Simulation summary

HfRuN2 (space group #187) by PET-OMat-S (machine-learned potential) -> average volume per atom 11.0 A^3/atom
TaSbO5 (space group #107) by MACE-MPA-0 (machine-learned potential) -> average volume per atom 19.0 A^3/atom
InGaPAs (space group #160) by GGA-PBE -> average volume per atom 25.1 A^3/atom
Mo3Ni2Si (space group Fd-3m) by GGA-PBE -> average volume per atom 13.2 A^3/atom
β-quartz silica, +1% biaxial strain in the (11-20) plane by non-SCC DFTB (tight binding) -> average volume per atom 13.1 A^3/atom; vs experiment: unstrained SiO2 (P6222): volume = 13.23 Å³/atom (diffraction)
GeSnO4 (space group P-3m1), at 2 GPa by PET-OMAD-S (machine-learned potential) -> average volume per atom 23.9 A^3/atom
PtNiSi2 (space group #31), -3% biaxial strain in the (001) plane by GGA-PBE -> average volume per atom 13.5 A^3/atom
CaAgGaSb2 (space group #156), -1% biaxial strain in the (0001) plane by MACE-MPA-0 (machine-learned potential) -> average volume per atom 27.6 A^3/atom
HfTiSi2 (space group #26), +3% biaxial strain in the (001) plane by LDA -> average volume per atom 15.9 A^3/atom
β-gallium selenide (space group #194) by LDA -> average volume per atom 23.6 A^3/atom; vs experiment: volume = 24.24 Å³/atom (diffraction)
PrFe2GaP (space group I4mm) by LDA (remark: doubtful) -> average volume per atom 15.1 A^3/atom
Ti2NbVO8 (space group #12) by CHGNet 0.3.0 (machine-learned potential) -> average volume per atom 11.2 A^3/atom
PbSnO2 (space group #160), +1.5% biaxial strain in the (0001) plane by GGA-PBE -> average volume per atom 19.2 A^3/atom
In3As2Sb (space group #44), -2% uniaxial strain along [100] by MACE-MPA-0 (machine-learned potential) -> average volume per atom 31.5 A^3/atom
Bi2Se (space group #164), -1.2% biaxial strain in the (10-10) plane by SevenNet-l3i5 (machine-learned potential) -> average volume per atom 32.0 A^3/atom
GaBAsSb (space group #156) by GGA-PBEsol -> average volume per atom 19.5 A^3/atom